{"formula": "full-Heusler NbFe2Al", "sg": "Fm-3m", "case": "+0.75% biaxial strain in the (001) plane", "xc": "DFT (PBE)", "calculated energy gap [eV]": 0.22}
{"formula": "tantalum pentoxide (Ta₂O₅)", "sg": "Cmmm", "xc": "RPBE", "remark": "doubtful", "effective mass of electrons [m₀]": 0.41}
{"formula": "Ti₂CrPt", "sg": "Fm-3m", "xc": "PET-OMat-S (machine-learned potential)", "remark": "without LO-TO splitting", "maximum zone-center phonon frequency (no LO-TO splitting) [1/cm]": 268}
{"formula": "PbGe₂C", "sg": "P-6m2", "xc": "PET-OMAD-S (machine-learned potential)", "min. optical phonon freq. at Γ (imag. as negative) [1/cm]": 33.58}
{"formula": "Hf₂Sn₂S₇Se", "sg": "Cm", "xc": "DFT (PBEsol)", "mean atomic volume [Å3/atom]": 23.1}
{"formula": "NaTi₂CP", "sg": "P4mm", "xc": "MACE-MPA-0 (machine-learned potential)", "remark": "without LO-TO splitting", "maximum zone-center phonon frequency (no LO-TO splitting) [1/cm]": 459}
{"formula": "TiF₂Cl₂", "sg": "Cmmm", "case": "under biaxial strain of +0.5% in the (010) plane", "xc": "r2SCAN+D3(BJ)", "remark": "doubtful", "directionally averaged hole effective mass (harmonic mean) [m₀]": 1.537}
{"formula": "famatinite-type Ga₃AlAs₄", "case": "under uniaxial strain of +2% in the [100] direction", "experimental value": "Ga0.75Al0.25As (alloy, F-43m): band gap = 1.81 eV (film, 300 K, direct, reflectivity)", "xc": "DFT (PBEsol)", "calculated minimum vertical band gap [eV]": 0.638}
{"formula": "CuO", "sg": "P42/mmc", "experimental value": "CuO (monoclinic (tenorite), C2/c): highest zone-centre phonon = 625 cm⁻¹ (powder, 300 K, Raman spectroscopy)", "xc": "DFT (PBEsol)", "remark": "without LO-TO splitting", "maximum zone-center phonon frequency (no LO-TO splitting) [1/cm]": 543}
{"formula": "Ca₂TiTaO₆", "sg": "I4/m", "xc": "DFT (PBEsol)", "lattice constant a [angstrom]": 5.443, "lattice constant c [angstrom]": 7.905, "mass density [g/cm^3]": 5.742, "average nearest-neighbour interatomic distance [angstrom]": 2.068}
{"formula": "CoNi3Si8", "sg": "Pmmm", "case": "-2% biaxial strain in the (001) plane", "xc": "DFT (PBE)", "lattice constant a [angstrom]": 3.753, "lattice parameter b [angstrom]": 5.292, "lattice constant c [angstrom]": 7.784, "mass density [g/cm^3]": 4.938, "average nearest-neighbour interatomic distance [angstrom]": 2.309, "shortest Co nearest-neighbour distance [angstrom]": 2.302}
{"formula": "Li₂ThN₂", "sg": "P-3", "case": "under 6 GPa pressure", "xc": "r2SCAN+rVV10", "calculated energy gap [eV]": 2.53}
{"formula": "HfSnS₂Se₂", "case": "2D form, +0.8% in-plane biaxial strain", "xc": "vdW-DF-C09", "electronic DOS in a window of about ±0.2 eV centered on the Fermi energy [states/eV per atom]": 0.165, "strain energy [meV atom⁻¹]": 1.317, "mean normal membrane stress (tension positive) [N/m]": 0.646}
{"formula": "TaAu7", "sg": "Im-3m", "xc": "MACE-MPA-0 (machine-learned potential)", "E_form [eV per atom]": 0.19}
{"formula": "wurtzite MgTe", "sg": "P63mc", "case": "at 3 GPa", "experimental value": "MgTe (wurtzite, P63mc) at ambient pressure: a = 4.54, c = 7.39 Å (298 K), density = 3.86 g/cm³ (calculated density)", "xc": "DFT (PBEsol)", "lattice constant a [angstrom]": 4.452, "lattice constant c [angstrom]": 7.233, "mass density [g/cm^3]": 4.064, "average nearest-neighbour interatomic distance [angstrom]": 2.720, "shortest Mg nearest-neighbour distance [angstrom]": 2.720, "d_max from Mg to its first coordination shell [angstrom]": 2.726}
{"formula": "K₂BaSi₄", "sg": "Ima2", "case": "under biaxial strain of +1.5% in the (001) plane", "xc": "HSEsol", "calculated energy gap [eV]": 1.70}